Computed values

formula & symmetry & system & theory & remark & calculated bandgap energy [eV] & experiment \\
\hline
InI (indium(I) iodide) & Cmcm, No. 63 & on the r2SCAN+rVV10 structure & QSGW with the vertex & - & 2.0 & - \\
La3LuSe6 & Pnnm & on the r2SCAN+rVV10 structure & G₀W₀@HSE06 & - & 1.4 & band gap 1.26 eV (powder, diffuse reflectance) \\
Ba$_{4}$Ge$_{3}$S$_{9}$Cl$_{2}$ & P6$_{3}$, No. 173 & on the r2SCAN+rVV10 structure & mTASK & - & 4.1 & band gap 2.91 eV (hexagonal) \\
Nd$_{10}$OSe$_{14}$ & I4$_{1}$/acd, No. 142 & - & vdW-DF2 & 4f levels left out & 1.5 & - \\
zinc blende boron arsenide & - & - & BLYP & - & 1.4 & band gap 1.8 eV (approximate value) \\
Ag$_{2}$WO$_{4}$ (silver tungstate) & Pnn2, No. 34 & - & r²SCAN+rVV10, corrected for spin-orbit coupling & - & 1.5 & optical gap 3.22 eV (at an unstated temperature, on a commercial sample) \\
YCd$_{4}$O(BO$_{3}$)$_{3}$ & Cm, No. 8 & on the r2SCAN structure & G₀W₀@HSE06 & - & 4.8 & - \\
ZnSc$_{2}$S$_{4}$ & Fd-3m, No. 227 & - & PBE0 & - & 2.3 & band gap 2.07 eV (powder, diffuse reflectance) \\
apatite calcium fluoride phosphate & - & - & B3LYP & - & 7.6 & - \\
CaC2-type potassium superoxide & - & - & DFT-HSE06 & - & 1.9 & - \\
zircon (ZrSiO$_{4}$) & - & on the r2SCAN structure & an optimally tuned hybrid with spin-orbit coupling & - & 7.6 & band gap 6.5 eV (body-centred tetragonal, approximate experimental value) \\
P2Se5 & P21/c & on the r2SCAN+rVV10 structure & CAM-B3LYP & - & 4.8 & - \\
chalcopyrite cadmium germanium phosphide & - & on the r2SCAN structure & G₀W₀@r²SCAN, plus r²SCAN's shift by spin-orbit coupling & - & 1.6 & band gap 1.7 eV (single crystal, absorption edge and electroreflectance) \\
Ba2YInSe5 & Cmc21 & on the r2SCAN+rVV10 structure & DD-RSH-CAM with spin-orbit coupling & - & 2.4 & band gap 2.31 eV (powder, diffuse reflectance) \\
ICl (iodine monochloride) & P2$_{1}$/c, No. 14 & - & r²SCAN0 & - & 3.8 & - \\
BaLa$_{2}$In$_{2}$S$_{7}$ & Pbam, No. 55 & on the r2SCAN structure & LC-ωPBE & - & 7.0 & - \\